Simulation summary

[PBEsol] TiVO4 (P-421m): cell volume per atom = 10.0 Å³/atom
[PET-OMAD-S (machine-learned potential)] ZrTaC2 (P4/mmm): cell volume per atom = 11.7 Å³/atom
[PBEsol] Co2GeS2Se (P21): cell volume per atom = 14.0 Å³/atom
[PBEsol] Pb6C4SnGe (C2): cell volume per atom = 23.8 Å³/atom
[PBE] Pt6GaSn (P4/mmm): cell volume per atom = 16.0 Å³/atom
[r²SCAN+D3(BJ)-ATM] γ-silicon nitride: cell volume per atom = 8.2 Å³/atom; vs expt.: Si3N4 (P63/m): volume 10.40 Å³/atom (295 K, diffraction)
[PET-OMat-S (machine-learned potential)] Ni2In3 (P-3m1): cell volume per atom = 18.2 Å³/atom; vs expt.: volume 17.65 Å³/atom (diffraction)
[r2SCAN] L12 PdAu3: cell volume per atom = 16.8 Å³/atom
[PBEsol] CSi2 (Imma): cell volume per atom = 12.1 Å³/atom
[PET-OMat-S (machine-learned potential)] Ir4NiPd3Ge3Si5 (Pm): cell volume per atom = 15.0 Å³/atom
[PBE] TiNbRu4Al2 (R-3m): cell volume per atom = 14.5 Å³/atom
[PBEsol] γ′-AlNi3 (Pm-3m): cell volume per atom = 10.9 Å³/atom
[MACE-MPA-0 (machine-learned potential)] Mo3CoB3 (Cmcm): cell volume per atom = 10.3 Å³/atom
[PET-OMat-S (machine-learned potential)] Nowotny–Juza lithium zinc phosphide: cell volume per atom = 15.8 Å³/atom; vs expt.: volume 16.08 Å³/atom (diffraction)
[SevenNet-0 (machine-learned potential)] GaAlO3 (R3c): cell volume per atom = 9.4 Å³/atom
[SevenNet-0 (machine-learned potential)] Cd3Hg2S2Te3 (Cm): cell volume per atom = 32.3 Å³/atom
[r2SCAN] RuNiPtAl3 (C2/m): cell volume per atom = 13.1 Å³/atom
[r²SCAN+D3(BJ)] ZrTiSe3Te (Pm): cell volume per atom = 25.1 Å³/atom
[PBE] rock-salt LaN (Fm-3m): cell volume per atom = 18.7 Å³/atom; vs expt.: volume 18.30 Å³/atom (diffraction)
[LDA] TlI (thallium(I) iodide) (Cmcm): cell volume per atom = 35.4 Å³/atom; vs expt.: volume 38.86 Å³/atom (diffraction)
[PBEsol] Ta2NbCr3N6 (P31m): cell volume per atom = 11.4 Å³/atom
[PBEsol] ScNbO4 (scandium niobate) (Pmn21): cell volume per atom = 11.3 Å³/atom
[LDA] CuAuSn (I4/mmm): cell volume per atom = 17.4 Å³/atom
[PBE] Sn3Ge (P3m1): cell volume per atom = 33.4 Å³/atom